Computed values

derived from AMSET without the carriers' screening of phonons (r²SCAN's bands fitted to HSE06's, with spin-orbit coupling), and from the phonons' Boltzmann equation (r²SCAN+rVV10) run on tetragonal Mg3HgTe4 (I-42m), temperature: 600, bands: hse06, carriers: electrons, doping: 19 finished: maximum n-type thermoelectric figure of merit at 600 K (κL scaled from 300 K) = 0.188
r²SCAN run on GaAl3N4 (Pm) finished: κL along the highest-κ direction at 300 K (r2SCAN, BTE) = 174.74 W/m-K
r²SCAN+rVV10 run on Pd5Te (C2/m), (023) surface finished: work function = 4.98 eV
r²SCAN+rVV10 run on HgIn2GeAs4 (I-42m) finished: cell volume per atom = 26.6 Å3/atom
PBE0 run on Sc2Ti2O7 (C2/m) (remark: without LO-TO splitting) finished: top zone-centre optical mode = 899 1/cm
r²SCANh run on tetragonal zinc orthotitanate finished: E_f = -2.40 eV/atom; vs experimental value: formation enthalpy = -1649.8 kJ/mol (tetragonal, 298 K)
r²SCAN run on monoclinic CdGa4O7 (C2/c), (31-1) surface finished: surface energy = 1.14 J m-2
DD-r²SCANH run on monoclinic Ca2Ti3O8 (C2/m) finished: DD-r2SCANH minimum direct gap minus fundamental gap = 0.21 eV
r²SCAN run on BaPt6P2 (Pa-3) finished: width of the energy window where the principal components of Re ε differ in sign = 0.00 eV, metric chroma (C*) = 2, lightness in CIE L*a*b* colour space = 75, CIELAB red–green component = 0.00, b* value = 2, plasma energy (minimum over polarisation directions) = 2.00 eV
r²SCAN run on trigonal AgScSe2 (P-3m1) finished: volumetric mass density = 5.92 g cm⁻³, decomposition energy (negative if stable) = 0 meV per atom, atomisation energy per atom = 4.27 eV/atom; vs experimental value: AgScSe2 (orthorhombic, AgErSe2 type, P212121): density = 5.33 g/cm³ (X-ray density)
Meep, on r²SCAN+rVV10 run on tetragonal silver antimony telluride (P4/mmm) finished: wire-grid PER at 248 nm = 15.4 dB, wire-grid transmission for the passed polarisation at 248 nm = 40 %
r²SCAN run on hexagonal ScZr (P-6m2) finished: cell volume per atom = 24.0 Å3/atom
r²SCAN run on rhombohedral Zr3ON (R-3), (10-11) surface finished: work function = 2.81 eV
r²SCAN+U run on tetragonal KMoO(PO4)Cl (P4/nmm) finished: max. atomic moment = 0.42 μ_B, μ_0M_s = 0.00 T, energy of the lowest non-ferromagnetic order relative to the ferromagnetic state = -2 meV per magnetic atom; vs experimental value: KMoO(PO4)Cl (C2/m): ordered moment = 0.54 μB (for Mo, 1.5 K, neutron powder diffraction)
AMSET without the carriers' screening of phonons (r²SCAN's bands fitted to HSE06's, with spin-orbit coupling) run on MgHg3S4 (I-42m), temperature: 900, bands: hse06, carriers: holes, doping: 19 finished: p-type Seebeck coefficient S (10¹⁹ cm⁻³, 900 K, AMSET) = 552 uV/K, maximum p-type power factor at 900 K from AMSET = 13.3 μW/(cm K²), maximum p-type power factor along the best axis at 900 K from AMSET = 13.5 μW/(cm K²), AMSET p-type PF_best/PF_worst at 900 K and the optimal doping for the best axis = 1.0, peak p-type ZT at 900 K with an assumed lattice thermal conductivity = 0.78
r²SCAN run on MoRu3 (P63/mmc), (0001) surface finished: surface energy = 2.54 J m-2